* P in P2/m, +1% uniaxial deformation along [010], cell otherwise fixed: r²SCAN+D3(BJ) computed E$_{gap}$ 0.16 eV; vs measured: unstrained P (orthorhombic black phosphorus (A17), Cmce): band gap 0.35 eV
* PbSiGe$_{2}$ in C2/m: DFT (PBEsol) electronic DOS in a window of about ±0.2 eV centered on the Fermi energy 0.090 states/eV per atom